crystal, symmetry, system, experiment, method, remark, result
CrCl3 (chromium trichloride), -, nanosheet, -, SCAN, -, E_vac − E_VBM 7.50 eV
B1 aluminium nitride, -, -, AlN (P63mc): volume 10.43 Å³/atom (diffraction), rSCAN, -, atomic volume 8.2 A^3/atom
HfN (hafnium mononitride), Fm-3m, cell parameters taken from NbN, -, DFT-PBEsol, -, mean NN distance 2.189 Å; mean distance d_avg of the 6 nearest atoms from the Hf site 2.189 Å
SrAg2ZrS4, Cmm2, -, -, DFT-PBE, -, crystallographic density Dx 4.795 g/cc; mean NN distance 2.583 Å; lattice parameter a 9.097 Å; unit cell dimension b 9.478 Å; unit-cell edge length c 4.200 Å; mean first-shell distance at the S site 2.643 Å
SnGeSi2O8, Immm, -, -, r²SCAN+rVV10, -, CBM effective mass 0.33 mₑ
C1 Cd2, Fm-3m, -, -, DFT-r2SCAN, -, bulk modulus B 97 GPa
Ga3 In1 N4, P3m1, -, "In0.25Ga0.75N (alloy, wurtzite, P63mc): band gap 2.71 eV (film, spectroscopic ellipsometry)", WC, -, calculated bandgap 0.67 eV
L10 NiFe, -, -, -, DFT-PBE, without LO-TO splitting, top zone-centre optical mode 294 cm-1
Ge1 Si2, P-3m1, (0001) in-plane biaxial strain of +1.2%, -, GFN1-xTB (tight binding), -, lowest zone-centre optic mode frequency (negative when imaginary) 61.47 cm-1
Rb4Fe2O5, C2/c, -, -, PBE+U, -, atomic volume 21.0 A^3/atom
As1 Mn1 Sb1 V1, P3m1, -, -, DFT-r2SCAN, doubtful: it includes the strain energy of another functional's geometry, enthalpy of formation -0.28 eV atom⁻¹
VSe2, -, "sheet, on the lattice of TaSe2", -, DFT-PBE, -, magnetic moment 0.34 μB/atom
Hf2FeRh5B2, P4/mbm, -, -, DFT-PBE, -, "calculated band gap on the k-point mesh, which may exceed the true gap (0 if below 0.1 eV) 0.00 eV"
MgZn3Se4, Pm-3m, -, -, DFT-PBEsol, -, bulk modulus B 81 GPa
Cs1 F3 Tl1, Fm-3m, (110) in-plane biaxial strain of -0.8%, -, PET-OMAD-S (machine-learned potential), -, atomic volume 21.5 A^3/atom
F4 Mg1 Zn1, Cmmm, -, -, DFT (LDA), -, CBM effective mass 0.48 mₑ